Simulation summary

According to r2SCAN, germanium disulphide [Pa-3] has an electronic DOS in a window of about ±0.4 eV centered on the Fermi energy of 0.345 states/eV per atom.
At the PBE level, V2TaNbO8 [Immm] (no spin) shows a relative energy vs. FM start of 407.4 meV per V atom.
According to PBE, Ca3PbF8 [Cmmm] (remark: doubtful) has a harmonic mean of the directional hole effective masses of 4.554 m_0.
In the lab, BaAs2 (Pc) shows a volume of 28.99 Å³/atom (diffraction). According to PW91, BaAs₂ [P6/mmm] has an atomic volume of 29.0 Å³/atom.
At the PBEsol level, InB₅P₂Sb₄ [P3m1] (at the lattice parameters of InB₅As₂Sb₄) shows an electronic DOS in a window of about ±0.4 eV centered on the Fermi energy of 0.105 states/eV per atom.
According to PBE, Ti₉Co₂P₄ [P4/mbm] has a highest spin magnetic moment among all atomic sites of 0.000 μB.
At the LDA level, ordered ZnSe₀.₅Te₀.₅ [P3m1] shows an atomic volume of 25.1 Å³/atom.
At the PBE level, spinel CuTi₂S₄ ((001)-plane biaxial strain: -2%) shows an E(ε) − E(0) of 6.246 meV per atom and a mean biaxial stress (tension positive) of -2.776 GPa.
According to MACE-MPA-0+D3(BJ) (machine-learned potential), ordered InSe₀.₇₅S₀.₂₅ [P3m1] (-1% strain applied along the [1-100] axis) has an atomic volume of 29.3 Å³/atom.
According to r2SCAN, ordered Ge₀.₇₅Si₀.₂₅ [P2/m] (remark: without LO-TO splitting) has an ω_max(Γ) of 461 cm-1.
At the rev-vdW-DF2 level, ordered Hf₀.₅Zr₀.₅Se₂ [C2/m] ((100)-plane biaxial strain: +1%) shows a theoretical min. direct gap of 0.367 eV.
According to rev-vdW-DF2, MnTaS₄ [P-6m2] (under 0.5 GPa) has a magnetization M of 0.18 Bohr magnetons per atom.
According to PBE, ordered ZnSe₀.₇₅S₀.₂₅ [Pm-3m] has an electronic DOS in a window of about ±0.2 eV centered on the Fermi energy of 0.258 states/eV per atom.
At the HSE06@PBE level, ordered Hf₀.₇₅Zr₀.₂₅O₂ [Amm2] (+2% strain applied along the [001] axis) shows a theoretical band gap E_g of 6.47 eV.
At the PBE level, rubidium tetrachloropalladate(II) [P4/mmm] ((001)-plane biaxial strain: +0.8%) shows an E(ε) − E(0) of -0.087 meV per atom and a mean biaxial stress (tension positive) of 0.167 GPa.
According to rev-vdW-DF2, Cu3GeO4 [Cm] has an atomic volume of 11.2 Å³/atom.
At the SevenNet-0+D3(BJ) (machine-learned potential) level, MgSc₂ZrO₆ [P4/mmm] shows a formation energy per atom of -2.62 eV/atom.
According to r2SCAN, NaLaHfSnO₆ [I-4] (ε = +1.6% along [110], all other strain components zero) has an avg. NN distance r_NN of 2.155 Å, a distance from lanthanum to the closest atom in its first coordination shell of 2.474 Å and a longest La bond length in the first coordination shell of 2.477 Å.
At the PET-OMAD-S (machine-learned potential) level, CdHg₅S₃Te₃ [P3m1] (remark: without LO-TO splitting) shows an ω_max(Γ) of 263 cm-1.
In experiments on unstrained CoSi2 (Fm-3m), the volume is 12.87 Å³/atom (diffraction). At the revPBE level, fluorite-type cobalt disilicide [Fm-3m] ((001)-plane biaxial strain: +1%) shows an atomic volume of 13.1 Å³/atom.
At the r2SCAN level, LiGaMo₂O₈ [P-1] shows a theoretical band gap E_g of 3.95 eV.
At the PBE+D3 level, Cd₃Bi₂S₂Cl₈ [C2/m] (remark: doubtful: it includes the strain energy of another functional's geometry) shows a formation energy per atom of -0.98 eV/atom.
At the LDA level, HfAg [P4/nmm] shows an electronic DOS in a window of about ±0.2 eV centered on the Fermi energy of 0.538 states/eV per atom and an average Fermi velocity of 4.923 10⁵ m/s.
According to PBEsol, ordered Sc₀.₅Al₀.₅N [R-3m] (R-3m-type order, 12% pairs of dissimilar atoms) has a formation energy per atom of -1.66 eV/atom.
According to GFN1-xTB (tight binding), a nanosheet of germanium carbide (uniaxial strain of +0.8% parallel to the shortest primitive vector) has an E(ε) − E(0) of 1.071 meV per atom and a uniaxial stress (tension positive) of 0.922 N/m.
According to r2SCAN, Na₉Ga₄ [Cmcm] ((001)-plane biaxial strain: +1%) (remark: doubtful) has an electronic DOS in a window of about ±0.4 eV centered on the Fermi energy of 0.370 states/eV per atom.
As measured, ZnTe (F-43m) has a shear modulus of 23.5 GPa and a Young's modulus of 61.1 GPa. According to PBEsol, hexagonal zinc telluride [P6₃mc] has a G_Hill of 23.98 GPa, an E_Hill of 62.19 GPa, an elastic tensor component C11 of 85.33 GPa, an elastic tensor component C12 of 37.86 GPa and an elastic tensor component C13 of 27.73 GPa.
According to RPBE, C14 Laves phase TiFe₂ (remark: doubtful) has a magnetization M of 0.97 Bohr magnetons per atom.
According to PET-OMat-S (machine-learned potential), Rb3MoI6 [Fm-3m] (at 15 GPa) has an atomic volume of 32.2 Å³/atom.
At the r2SCAN level, Cd2SeTe [P3m1] (+1.5% biaxial strain in the (0001) plane) shows an atomic volume of 32.6 Å³/atom.
According to PBE+U, Li₂CoOF₂ [P4/nmm] has a theoretical E_CBM − E_VBM over the mesh k-points only (may exceed the true E_g, taken as 0 if below 0.1 eV) of 1.11 eV.
According to PBEsol, a nanosheet of ordered GaSe₀.₅S₀.₅ (remark: doubtful) has an EA of 3.68 eV.